Computed values

Ge2Sb2Te5 (Cm), ε_biax = +3.6% in the (100) plane; PET-OMAD-S (machine-learned potential); strain energy: 19.77 meV atom⁻¹; mean in-plane stress σ_∥ (positive = tensile): 2.670 GPa
SnZnPb3S5 (I4mm); PET-OMAD-S (machine-learned potential); mean atomic volume: 24 Å3/atom
BiO2 (P42/mnm), under 4 GPa; LDA; mean atomic volume: 15 Å3/atom; vs lab value: BiO2 (P21/m) at ambient pressure: volume 23.80 Å³/atom (298 K, diffraction)
monoclinic LaTaO4 (P21/c); r2SCAN; mean atomic volume: 14 Å3/atom; vs lab value: volume 13.63 Å³/atom (diffraction)
Co6ScP4 (P-6m2); PBE; a-axis lattice constant: 6.496 angstrom; c: 3.449 angstrom
Al6GaP7 (R3m), +1% [1-100] uniaxial strain; PBEsol; strain energy: 0.779 meV atom⁻¹; uniaxial stress (tension positive): 1.252 GPa
LiBiSe2 (P4mm); LDA (remark: doubtful: the gap is so narrow that the bands may be inverted); m_h* (harmonic average over directions): 0.256 mₑ
SiGe (I-4m2); LDA; E_form: 0.3 eV atom⁻¹
SnSi2Ge3 (Cc); r2SCAN; mean atomic volume: 23 Å3/atom
Al2HgTe4 (I-4), under 4 GPa; PBE; m_h* (harmonic average over directions): 0.230 mₑ
MgFeNi2B2 (C222); PBE; mean atomic volume: 10 Å3/atom
Al4Ni2CoRu (R-3m), ε_biax = -0.8% in the (0001) plane; PBE; N(E) within ~0.2 eV of E_F: 0.476 states/eV per atom; near-E_F spin polarization: 10.17 %; largest local spin magnetic moment μ_spin: 0.727 μB; strain energy: 1.936 meV atom⁻¹; mean in-plane stress σ_∥ (positive = tensile): -3.027 GPa
MoW2Si6 (C222), ε_biax = -2.4% in the (010) plane; PET-OMat-S (machine-learned potential); mean atomic volume: 13 Å3/atom
GaAl2In2N5 (C2); PET-OMat-S (machine-learned potential); mean atomic volume: 13 Å3/atom
Ni3Co3Fe2 (Fmmm); PBEsol; d_max from Fe to its first coordination shell: 2.471 angstrom
GaInN2 (P3m1), ε_biax = -3% in the (11-20) plane; PBEsol; a-axis lattice constant: 3.303 angstrom; c: 16.01 angstrom; ρ_calc: 6.808 g/cm3; mean nearest-neighbor separation: 1.989 angstrom; shortest N nearest-neighbour distance: 1.900 angstrom; d_max from N to its first coordination shell: 2.141 angstrom
quartz (SiO2) (P3221); GW (G0W0 from PBE); computed direct band gap: 9.253 eV; vs lab value: SiO2 (P42/mnm): optical gap 8.75 eV (single crystal, 290 K, optical absorption threshold)
SnSe2, 2D form; PBE; VBM depth below vacuum: 6.0 eV
SnHfO4 (P4/mmm); r2SCAN; mean atomic volume: 11 Å3/atom
ZrCo2Si2 (I4/mmm), ε_biax = +3% in the (001) plane; PET-OMAD-S (machine-learned potential); mean atomic volume: 14 Å3/atom
PbTiO3 (Amm2), on the lattice of PbZrO3; LDA; computed band gap E_g: 2.4 eV
AuScGe (P63mc), ε_biax = +2% in the (11-20) plane; PBEsol+SOC (remark: doubtful: the average over energy may be far from the value at the Fermi level itself, and can even change the other way); N(E) within ~0.2 eV of E_F: 0.352 states/eV per atom
LiKTe (P4/nmm), ε_biax = +1.5% in the (001) plane; LDA; mean atomic volume: 28 Å3/atom; vs lab value: unstrained LiKTe (P4/nmm): volume 30.12 Å³/atom (diffraction)
3C-SiC (F-43m), +2% uniaxial strain along [110]; MEAM (force field); mean atomic volume: 10 Å3/atom; vs lab value: unstrained SiC (F-43m): volume 10.35 Å³/atom (diffraction)